{"compound": "Li2B4O7", "space_group": "I41cd", "method": "RPBE, Reuss's bound, as under hydrostatic pressure", "remark": "it relaxed far from the starting structure", "K0 [GPa]": 38}
{"compound": "Cr3Si-type Nb₃Al", "method": "optB86b-vdW", "net spin moment [μ_B/atom]": 0.0}
{"compound": "cubic Laves phase HfCo₂", "method": "PBE0", "volume per atom [Å³ per atom]": 15, "lab value": "volume = 13.68 Å³/atom (diffraction)"}
{"compound": "Na₃Sn₂ClF₆", "space_group": "R3̄c, #167", "method": "HSE06+D3", "volume per atom [Å³ per atom]": 16}
{"compound": "CdCr₂Se₄ spinel", "method": "r2SCANh", "K0 [GPa]": 75, "lab value": "bulk modulus = 81 GPa (powder, 300 K, synchrotron XRD in helium)"}
{"compound": "cotunnite-type ThS₂", "method": "B3LYP", "volume per atom [Å³ per atom]": 24, "lab value": "volume = 22.29 Å³/atom (diffraction)"}
{"compound": "zinc-blende GaAs", "space_group": "F-43m", "method": "r2SCAN0", "εs": 12, "lab value": "static permittivity = 12.8 (cubic, 298 K)"}
{"compound": "α-quartz-type GaAsO4", "space_group": "P3121", "method": "RPBE", "rigidity modulus μ of the isotropic aggregate [GPa]": 23.7, "isotropic modulus of elasticity E [GPa]": 57.9, "Poisson's ratio (polycrystalline average)": 0.219, "elastic tensor component C11 [GPa]": 55.0, "elastic tensor component C12 [GPa]": 17.5, "elastic tensor component C13 [GPa]": 22.6, "lab value": "C11 = 59.32 GPa (single crystal, Brillouin spectroscopy), C12 = 21.1 GPa (single crystal, Brillouin spectroscopy)"}
{"compound": "BaB₆", "space_group": "Pm3̄m, #221", "method": "RPBE", "K0 [GPa]": 137}
{"compound": "hcp Cd", "method": "PBEsol, Reuss's bound, as under hydrostatic pressure", "K0 [GPa]": 53, "lab value": "bulk modulus = 46 GPa (hcp, isothermal)"}
{"compound": "DyNiSb", "space_group": "F4̄3m, #216", "system": "structure from r2SCAN relaxation", "method": "PBE0", "remark": "4f levels left out", "calculated lowest direct bandgap [eV]": 2.10}
{"compound": "CsPbI₂Br", "space_group": "Pnma, #62", "system": "lattice parameters and atomic positions from r2SCAN+rVV10", "method": "HSE06", "calculated band gap [eV]": 2.4}
{"compound": "L12 LaPd₃", "space_group": "Pm3̄m, #221", "method": "optB88-vdW", "volume per atom [Å³ per atom]": 19, "lab value": "volume = 18.85 Å³/atom (diffraction)"}
{"compound": "TiOCl", "space_group": "Pmmn, #59", "method": "r2SCAN+U+rVV10", "elastic tensor component C33 [GPa]": 32.2, "elastic tensor component C44 [GPa]": 12.6, "elastic tensor component C66 [GPa]": 52.0}
{"compound": "C15 TaV2", "space_group": "Fd-3m", "method": "r2SCAN0", "net spin moment [μ_B/atom]": 0.5}
{"compound": "cubic perovskite RbCaF₃", "method": "PBEsol", "elastic tensor component C33 [GPa]": 115, "elastic tensor component C44 [GPa]": 19.9, "elastic tensor component C66 [GPa]": 19.9}